C6H18N4O4 (P21/c): theory against experiment

Volume. Experiment gives 8.65 Å³/atom (298 K, diffraction). Calculations give 7.92 Å³/atom with r2SCAN+rVV10.